DFT results

Q: What does PBEsol give for Zr<sub>2</sub>CoPdSi<sub>2</sub> (space group C2/m) (remark: without LO-TO splitting)?
A: The highest phonon wavenumber at q = 0 (without LO–TO splitting) is 405 1/cm.

Task: estimate the MS-B86bl result for MgMnRh<sub>2</sub> (space group R-3m) (remark: doubtful: it includes the strain energy of another functional's geometry).
Answer: heat of formation -0.4 eV/atom

Q: What does DD-RSH-CAM give for C12H8N2O4 (space group P-1)?
A: The computed minimum direct band gap is 4.953 eV.

Task: estimate the r2SCAN result for Ti3AlC2 (space group P63/mmc) (-3% biaxial strain in the (11-20) plane).
Answer: unit-cell parameter a 3.011 Å, unit-cell edge length c 18.07 Å, crystallographic density D<sub>x</sub> 4.457 g/cc, average distance from each atom to its closest neighbor 2.178 Å, shortest bond length from C to its first coordination sphere 2.032 Å and distance from C to its farthest first-shell neighbor 2.184 Å
Experimentally, unstrained Ti3AlC2 (P63/mmc) has a density of 4.24 g/cm³ (ceramic). Experimentally, unstrained Ti3AlC2 (hexagonal MAX phase (312), P63/mmc) has a = 3.072 Å (synchrotron powder XRD).

Task: estimate the SCAN result for Al4B3N3As4 (space group R3m).
Answer: DOS within ~0.4 eV of E<sub>F</sub> 0.195 states/eV per atom

Q: What does HSE06 give for Ni<sub>8</sub>Zn (space group I4/mmm)?
A: The DOS within ~0.2 eV of E<sub>F</sub> is 0.233 states/eV per atom, the degree of spin polarisation around E<sub>F</sub> is -7.72 % and the largest local magnetic moment (spin contribution) is 0.800 μB.

Q: What does PET-OMat-S (machine-learned potential) give for Ti<sub>3</sub>Ru<sub>4</sub>Ni<sub>2</sub>Al<sub>3</sub> (space group P-3m1) (ordered P-3m1 structure with 67% unlike-atom pairs)?
A: The volume is 14 Å3/atom.

Q: What does LDA give for Sc<sub>2</sub>CdGa<sub>2</sub> (space group P4/mbm) (remark: doubtful: it includes the strain energy of another functional's geometry)?
A: The heat of formation is -0.6 eV/atom.

Q: What does PBEsol give for CoNi<sub>3</sub>PbGe (space group P3m1)?
A: The DOS within ~0.2 eV of E<sub>F</sub> is 0.841 states/eV per atom, the degree of spin polarisation around E<sub>F</sub> is -3.10 % and the largest local magnetic moment (spin contribution) is 0.235 μB.

Q: What does PET-OMat-S (machine-learned potential) give for HfOS (space group P213) (+1.5% uniaxial strain along [001])?
A: The volume is 15 Å3/atom.

Q: What does r2SCAN give for Ca3C (space group Cmme)?
A: The DOS within ~0.2 eV of E<sub>F</sub> is 0.782 states/eV per atom.

Q: What does HSE06+BSE give for C<sub>2</sub>H<sub>6</sub>Zn (space group P2<sub>1</sub>/c)?
A: The E<sub>b</sub> (lowest direct exciton) is 1.457 eV, the energy of the lowest optically active exciton is 4.649 eV and the BSE refractive index at 589 nm is 1.859.